formula & symmetry & functional & result & experiment \\
\hline
K₂LiP & Cmcm & HSE06 & theoretical minimum direct band gap 1.87 eV & - \\
BaSn₄O₂(BO₃)₂ & C2/c & HSE06 & theoretical minimum direct band gap 1.85 eV & - \\
CsBiHgSe3 & Cmcm & HSE06 & theoretical minimum direct band gap 1.87 eV & - \\
Co₂TeO₆ & P-31m & r²SCAN & theoretical minimum direct band gap 0.24 eV & - \\
NaLi₂PH₂ & P2₁/m & r2SCAN+rVV10 & theoretical minimum direct band gap 2.70 eV & - \\
Cs2PdCl6 & I4/mmm & HSE06 & theoretical minimum direct band gap 1.90 eV & - \\
WO₂Cl₂ & Cc & HSE06 & theoretical minimum direct band gap 3.25 eV & band gap 2.8 eV (UV-vis diffuse reflectance) \\
half-Heusler TaFeSb & - & r²SCAN & theoretical minimum direct band gap 1.71 eV & - \\
ZnInAlO4 & R3m & HSE06 & theoretical minimum direct band gap 3.66 eV & - \\
SnAs2S & P21/m & HSE06 & theoretical minimum direct band gap 0.63 eV & - \\
WSb₂O₆ & Pc & HSE06 & theoretical minimum direct band gap 2.74 eV; theoretical band gap with SOC 2.64 eV & WSb2O6 (P-1): band gap 2.38 eV (nanostructure, UV-vis absorption edge of a suspension) \\
ordered LiI₀.₅Br₀.₅ & P4mm & r2SCAN+D4 & theoretical minimum direct band gap 4.93 eV & - \\
Y6Cu3I25 & Cm & HSE06 & theoretical minimum direct band gap 1.65 eV & - \\
CdCl₂ & R-3m & HSE06 & theoretical minimum direct band gap 5.13 eV & band gap 6.4 eV (single crystal, near-normal-incidence reflectance) \\
TiTa₂O₇ & Cm & HSE06 & theoretical minimum direct band gap 4.11 eV & - \\
ilmenite-type ZnGeO3 & R-3 & HSE06 & theoretical minimum direct band gap 4.33 eV & - \\